Formula; Symmetry; Functional; Atomic volume [A^3/atom]; experiment
B2 AlRu; Pm-3m, no. 221; PBEsol; 13.2; volume 13.39 Å³/atom (diffraction)